Simulation summary

Compound	Symmetry	System	Functional	Result	measured
GeWF6	R-3	-	TM	average DOS within approximately ±0.2 eV of the Fermi level 1.748 states/eV per atom	-
cubic MgSn<sub>3</sub>N<sub>4</sub>	Pm-3m	-	HISS+SOC	calculated band gap 0.0 eV	-
gamma-MoC	P-6m2	-	DFT-LDA	average DOS within approximately ±0.2 eV of the Fermi level 0.209 states/eV per atom; ⟨v<sub>F</sub>⟩ 5.801 10⁵ m/s	-
orthorhombic PtNiCuAl	Pmmm	-	HSE06 hybrid DFT	average DOS within approximately ±0.2 eV of the Fermi level 0.222 states/eV per atom; ⟨v<sub>F</sub>⟩ 7.159 10⁵ m/s	-
rhombohedral Sc<sub>2</sub>SbS	R-3m	-	DFT-LDA	c<sub>13</sub> 75.18 GPa; c<sub>33</sub> 154.7 GPa; c<sub>44</sub> 80.37 GPa; Poisson's ratio (Hill) 0.258; v<sub>L</sub> (polycrystal) 5.765 km s⁻¹; v<sub>t</sub> (polycrystal) 3.290 km s⁻¹	-
hexagonal MgAu<sub>2</sub>Ga	P6<sub>3</sub>/mmc	-	DFT (PBEsol)	volume 18 Å^3/atom	volume = 17.91 Å³/atom (297 K, diffraction)
monoclinic WMo<sub>3</sub>N<sub>4</sub>	C2/m	-2% [001] uniaxial strain	r2SCAN meta-GGA	calculated band gap 0.0 eV	-
rhombohedral NaNCO	R3m	-	DFT-LDA	volume 13 Å^3/atom	volume = 13.93 Å³/atom (diffraction)